Computed values

[CHGNet 0.3.0 (machine-learned potential)] hexagonal Ta4AlC3 in P63/mmc, (0001) biaxial strain, ε = +2.4%: volume = 13.0 Å³ per atom [measured: unstrained Ta4AlC3 (P63/mmc): volume 12.64 Å³/atom (293 K, diffraction)]
[PET-OMat-S (machine-learned potential)] monoclinic Hf2Zr5CN6 in Cm, (001) biaxial strain, ε = -2.4%: volume = 11.8 Å³ per atom
[PBE] orthorhombic TbSm2FeSi2 in Pnma: volume = 22.7 Å³ per atom
[GFN1-xTB (tight binding)] orthorhombic AlB5P6 in Amm2, 1.5 GPa: volume = 16.4 Å³ per atom
[PBE] cubic Cs2FeCdC6N6 in Fm-3m: volume = 19.8 Å³ per atom
[PBEsol] monoclinic Ag2In2Si in Cm: volume = 19.5 Å³ per atom
[r2SCAN+D3(BJ)] rhombohedral Sb2Te3 in R-3m, (0001) biaxial strain, ε = -1%: volume = 32.4 Å³ per atom [measured: unstrained Sb2Te3 (R-3m): volume 31.24 Å³/atom (diffraction)]
[PBE+D3(BJ)] MoReS4 in P-6m2, at 2 GPa: volume = 16.4 Å³ per atom
[PBEsol] Co2Si-type Ni2Ge: volume = 11.5 Å³ per atom
[PBE] α-cristobalite SiO2 (remark: doubtful: the reference from which the result counts may be unsound): volume = 14.2 Å³ per atom [measured: volume 14.27 Å³/atom (296 K, diffraction)]
[CHGNet 0.3.0 (machine-learned potential)] bcc Tl: volume = 31.4 Å³ per atom [measured: volume 29.25 Å³/atom (diffraction)]
[PBE] CuBr2 in P21/c: volume = 24.8 Å³ per atom [measured: CuBr2 (C2/m): volume 25.58 Å³/atom (293 K, diffraction)]
[vdW-DF-cx] trigonal Mg6SSe5 in P3m1: volume = 26.5 Å³ per atom
[PBE+U] orthorhombic BaLuMn2O6 in Cmmm: volume = 11.8 Å³ per atom
[PBEsol] trigonal GeSi2C3 in P3m1: volume = 10.9 Å³ per atom
[PBEsol] thiospinel ZnCo2S4, (110) biaxial strain, ε = +1.2%: volume = 15.5 Å³ per atom